crystal; symmetry; case; observed; theory; remark; result
MgCoGe; P4/nmm; -; -; r²SCAN+rVV10; -; density of states within about 0.2 eV of the Fermi level 0.470 states/eV per atom
TiPd2In; Fm-3m; (110) surface, 6.7 Å film; -; DFT-PBEsol; -; density of states within about 0.2 eV of the Fermi level 0.865 states/eV per atom
La2NTe(001) surface; P4/nmm; 9.3 Å film; -; rMS-RPBEl; -; density of states within about 0.2 eV of the Fermi level 0.469 states/eV per atom
Ta5Mo4Pt(110) surface; P4/mmm; 6.8 Å film; -; DFT-HSE06; doubtful; density of states within about 0.2 eV of the Fermi level 0.589 states/eV per atom
Cs3Te2Se2(110) surface; P-1; 13.1 Å film; -; DFT-PBEsol; -; density of states within about 0.2 eV of the Fermi level 0.277 states/eV per atom
HfCuZn(11-20) surface; P-6m2; 12.8 Å film; -; TASK; -; density of states within about 0.2 eV of the Fermi level 0.740 states/eV per atom
IrCu; C2/m; -; -; HSE03; -; density of states within about 0.2 eV of the Fermi level 0.768 states/eV per atom
Rb2PdPtO4(010) surface; Amm2; 12.1 Å film; -; DFT-r2SCAN; -; density of states within about 0.2 eV of the Fermi level 0.736 states/eV per atom
Zr2Nb; P4/nmm; (100) surface, 8.3 Å film; -; optPBE-vdW; -; density of states within about 0.2 eV of the Fermi level 1.472 states/eV per atom
CuSn2(111) surface; Fm-3m; 11.1 Å film; -; DFT (LDA); doubtful; density of states within about 0.2 eV of the Fermi level 0.492 states/eV per atom
Ba4TeI4(010) surface; C2/m; 7.3 Å film; -; HSEsol; -; density of states within about 0.2 eV of the Fermi level 0.589 states/eV per atom
Ca4Mg5Sc(110) surface; P4/mmm; 5.4 Å film; -; DFT-PBEsol; -; density of states within about 0.2 eV of the Fermi level 1.108 states/eV per atom
TaMn2Si; Fm-3m; -; -; OFR2; -; "density of states within about 0.2 eV of the Fermi level 0.724 states/eV per atom; mean Fermi velocity 2.420 10⁵ m/s; spin polarisation near the Fermi level -84.74 %; largest spin moment on one atom 0.595 μB"
BaYCo4P4(101) surface; P4/mmm; 14.1 Å film; -; HISS; -; density of states within about 0.2 eV of the Fermi level 0.228 states/eV per atom
Zr4RuAlC2; P-6m2; -; -; OFR2; -; density of states within about 0.2 eV of the Fermi level 0.624 states/eV per atom
Pt2Ni5(100) surface; C2/m; 11.9 Å film; -; DFT-HSE06; -; "density of states within about 0.2 eV of the Fermi level 0.218 states/eV per atom; spin polarisation near the Fermi level 5.79 %; largest spin moment on one atom 1.265 μB"
LuIrSn; P-62m; -; -; optB88-vdW; -; density of states within about 0.2 eV of the Fermi level 0.557 states/eV per atom
Ta3Nb2W5(110) surface; P2/m; 9.5 Å film; -; DFT-HSE06; doubtful; density of states within about 0.2 eV of the Fermi level 0.588 states/eV per atom
TiTaW(11-20) surface; P3m1; 9.0 Å film; -; HSE12s; -; density of states within about 0.2 eV of the Fermi level 0.824 states/eV per atom
Ni3Fe; P4/mmm; -; Ni3Fe (Pm-3m): ordered moment = 2.97 μB (for Fe, neutron diffraction); DFT-HSE06; -; "density of states within about 0.2 eV of the Fermi level 0.458 states/eV per atom; spin polarisation near the Fermi level -56.51 %; largest spin moment on one atom 3.156 μB"
tricopper silicide; P63/mmc; -; -; BEEF-vdW; -; density of states within about 0.2 eV of the Fermi level 0.264 states/eV per atom
V2ZnN(10-10) surface; P63/mmc; 5.0 Å film; -; DFT-r2SCAN; -; density of states within about 0.2 eV of the Fermi level 0.804 states/eV per atom
LaNiAl4Ge2; R-3m; -; -; DFT-PBEsol; -; "density of states within about 0.2 eV of the Fermi level 0.234 states/eV per atom; shear modulus (Hill average) 53.98 GPa; Young's modulus (Hill average) 134.9 GPa; elastic constant C11 169.2 GPa; elastic constant C12 52.60 GPa; elastic constant C13 50.35 GPa"
HoFe2B2; I4/mmm; -; -; DFT-PBEsol; -; "density of states within about 0.2 eV of the Fermi level 1.687 states/eV per atom; spin polarisation near the Fermi level -77.18 %; largest spin moment on one atom 3.727 μB"
Nb2VSe4; C2/m; (010) surface, 8.6 Å film; -; DFT-r2SCAN; not the ground state; "density of states within about 0.2 eV of the Fermi level 0.322 states/eV per atom; spin polarisation near the Fermi level 65.49 %; largest spin moment on one atom 2.477 μB"
ScCuIn; P63/mmc; (11-20) surface, 9.0 Å film; -; DFT-r2SCAN; -; density of states within about 0.2 eV of the Fermi level 0.774 states/eV per atom
TiVO4(100) surface; I41md; 9.7 Å film; -; LDA+U; -; "density of states within about 0.2 eV of the Fermi level 0.133 states/eV per atom; spin polarisation near the Fermi level 99.43 %; largest spin moment on one atom 1.738 μB"
Hf3Rh2PdAl3; P-62m; (10-10) surface, 6.2 Å film; -; DFT-HSE06; -; density of states within about 0.2 eV of the Fermi level 0.741 states/eV per atom
Hf2PdCu2(100) surface; P4/mbm; 13.6 Å film; -; DFT-r2SCAN; -; density of states within about 0.2 eV of the Fermi level 0.782 states/eV per atom
AuCu2Sn3(11-20) surface; R-3; 7.3 Å film; -; optB88-vdW; -; density of states within about 0.2 eV of the Fermi level 0.534 states/eV per atom
Mg2Sc2Co; I4/mmm; (110) surface, 8.8 Å film; -; DFT-r2SCAN; doubtful; density of states within about 0.2 eV of the Fermi level 0.539 states/eV per atom
NbAu2; Cmcm; (001) surface, 4.8 Å film; -; SOGGA; -; density of states within about 0.2 eV of the Fermi level 0.423 states/eV per atom